C7H5N3O6 (P-1): theory against experiment

Volume: expt.: 10.99 Å³/atom (293 K, diffraction) | calculated: LDA 9.438 Å³/atom; r2SCAN+rVV10 9.95 Å³/atom; HSE06+D3 10.46 Å³/atom